Calculated properties

| Formula | Symmetry | System | Functional | Remark | Result | measured |
|---|---|---|---|---|---|---|
| CaGd$_2$O$_4$ | Fd-3m | point defect $\mathrm{P_{O}}$, 1 in 16 | HISS | doubtful | theoretical largest spacing between adjacent energy levels near the Fermi level 1.694 eV | - |
| half-Heusler TaIrGe | - | - | DD-PBE0 | - | theoretical largest spacing between adjacent energy levels near the Fermi level 1.246 eV; theoretical energy of the lowest unoccupied state relative to the highest occupied state 1.246 eV | band gap = 1.64 eV (cubic half-Heusler (LiAlSi-type), ceramic, 300 K, UV-vis diffuse reflectance) |